DFT results

We ran PBEsol on L12 Fe3Ga and found that its density of states within about 0.2 eV of the Fermi level is 0.562 states/eV per atom, its mean Fermi velocity is 2.601 10⁵ m/s, its spin polarisation near the Fermi level is -0.16 % and its largest spin moment on one atom is 2.340 μB. Experimentally, Fe3Ga (Fm-3m) has an ordered moment of 2.5 μB (for Fe).
We ran PBEsol on a neutral La-on-Mg antisite (La_Mg) in monoclinic Mg2LaCo9 (C2/m) (36 atoms per supercell) and found that its density of states within about 0.4 eV of the Fermi level is 1.260 states/eV per atom, its spin polarisation near the Fermi level is -61.47 %, its net spin moment of the cell is 35.5 μB and its largest spin moment on one atom is 1.478 μB.
We ran PBEsol on the (010) surface of Ca2Mg3Au2Ga (Cm) (4.4 Å film) and found that its surface energy is 0.9 J/m2.
We ran PBEsol on tetragonal Ti5In2Bi (I4/mmm) and found that its density of states within about 0.4 eV of the Fermi level is 0.986 states/eV per atom.
We ran PBEsol on substitutional As on the Au site (As_Au) in δ-AuSn (P63/mmc) (1 out of 16) and found that its substitution energy is 0.9 eV.
When the (010) surface of monoclinic Cu2HgGeS3Te (Cm) (film thickness 4.0 Å) is calculated with r2SCAN+SOC, the computed band gap is 1.5 eV.
When YRu2Zn2C (P4/mmm) is calculated with LAK (remark: doubtful: it includes the strain energy of another functional's geometry), the formation energy is -0.3 eV/atom.
We ran HISS on rhombohedral magnesium orthovanadate (R-3m) and found that its computed band gap is 6.0 eV. Measurements on Mg3V2O8 (Cmce) find an optical gap of 3.85 eV (fundamental absorption boundary, optical absorption).
When tetragonal Sc3Rh2Ag (P4/mmm) is calculated with PBEsol, the shear modulus (Hill average) is 41.41 GPa, the Young's modulus (Hill average) is 111.5 GPa, the elastic constant C11 is 176.1 GPa, the elastic constant C12 is 104.3 GPa, the elastic constant C13 is 96.74 GPa and the elastic constant C33 is 148.8 GPa.
When substitutional Si on the P site (Si_P) (next to 1 B) in orthorhombic Ga2B3P5 (Imm2) (1 out of 15) is calculated with r²SCAN, the lattice constant a is 3.384 Å, the lattice constant b is 17.67 Å, the lattice constant c is 4.912 Å, the mean distance from the doped site to its nearest neighbour is 1.993 Å and the change in volume per atom is -0.173 %.
We ran HISS on the (010) surface of orthorhombic scandium(III) selenide (Fddd) (film thickness 5.4 Å) and found that its computed band gap is 2.7 eV. In experiments on bulk Sc2Se3 (Fddd), the band gap is 2.13 eV.
We ran HSE06 on a neutral As-on-Cu antisite (As_Cu) in tetragonal Hf2CuAs4 (P-4m2) (28-atom simulation cell, with respect to the elemental phases) (remark: doubtful: it includes the strain energy of another functional's geometry) and found that its formation energy is 2.8 eV.
When substitutional Ga on the Al site (Ga_Al) in orthorhombic AlBP2 (Pmn21) (1 out of 8) is calculated with r²SCAN, the substitution energy is 0.3 eV.
We ran r2SCAN+SOC on triclinic SrZn3Ga9 (P-1) and found that its density of states within about 0.4 eV of the Fermi level is 0.319 states/eV per atom.
When monoclinic Ta2Pb2Se3S (Cm) is calculated with PBEsol, the volume is 23 Å³/atom.
When the neutral Si vacancy (V_Si) in tetragonal Pt5AgSi (P4/mmm) (28-atom simulation cell, with respect to the elemental phases) is calculated with PET-OMAD-S (machine-learned potential), the formation energy is 3.9 eV.